At the PBE level, tetragonal perovskite lead titanium oxide (+2.4% biaxial strain in the (001) plane, other dimensions held) shows a computed energy band gap of 1.80 eV. According to LDA, fluorite-type barium difluoride has a computed energy band gap of 6.51 eV. When it is measured, the band gap is 10.5 eV. At the AM05 level, zincblende zinc(II) selenide (-1% biaxial strain in the (111) plane) shows a computed energy band gap of 1.32 eV. As measured, unstrained ZnSe (F-43m) has a band gap of 2.6 eV (300 K). At the PBE level, NaCl-type calcium monoselenide shows a computed energy band gap of 2.11 eV. In the lab, it shows a band gap of 3.85 eV. At the GW (G0W0 from PBE) level, sphalerite (zinc(II) sulfide) (-1.5% uniaxial strain along [001]) shows a computed energy band gap of 3.33 eV. When unstrained ZnS (sphalerite, F-43m) is measured, the band gap is 3.7 eV (0 K). According to PBE, ordered Al0.25In0.75P (space group No. 215) has a computed energy band gap of 1.01 eV. Experiment gives Al0.25In0.75P (alloy, P63mc) a band gap of 2.05 eV (nanostructure, 300 K, cathodoluminescence). According to PBE, B1 table salt (at 8 GPa) has a computed energy band gap of 5.90 eV. Measurements on NaCl (NaCl structure, Fm-3m) at ambient pressure find a band gap of 8.5 eV (approximate value). At the r2SCAN level, β-lead(IV) oxide (at 1.5 GPa) shows a computed energy band gap of 0.00 eV. Experiment gives PbO2 (β, P42/mnm) at ambient pressure an optical gap of 1.7 eV. According to PBEsol, ordered ZnS0.5Te0.5 (space group No. 115) (+3% biaxial strain in the (001) plane, other dimensions held) has a computed energy band gap of 0.82 eV. Experiment gives unstrained ZnS0.5Te0.5 (alloy) a band gap of 2.36 eV. According to r2SCAN, rocksalt magnesium selenide (space group No. 225) (+3% uniaxial strain along [110], other dimensions held) has a computed energy band gap of 2.16 eV. Experimentally, unstrained MgSe (zincblende, F-43m) has a band gap of 4.0 eV. According to HSE06@PBE, ZnCd2Te3 (space group No. 119) has a computed energy band gap of 1.61 eV. According to PBEsol, ZrScCo4Si4 (space group Cmmm) has a computed energy band gap of 0.00 eV. According to GW (G0W0 from PBEsol), marcasite-type ruthenium diarsenide (space group No. 58) (-1% biaxial strain in the (001) plane) has a computed energy band gap of 0.76 eV. In the lab, unstrained RuAs2 (Pnnm) shows a band gap of 0.8 eV (powder, 300 K, optical reflectance). At the HSE06@PBE level, rocksalt sodium bromide shows a computed energy band gap of 5.34 eV. In the lab, it shows a band gap of 7.5 eV (rock-salt, approximate). At the GW (G0W0 from PBE) level, half-Heusler SnPtTi shows a computed energy band gap of 1.06 eV. According to r2SCAN, hexagonal trilithium phosphide (space group No. 194) has a computed energy band gap of 1.11 eV.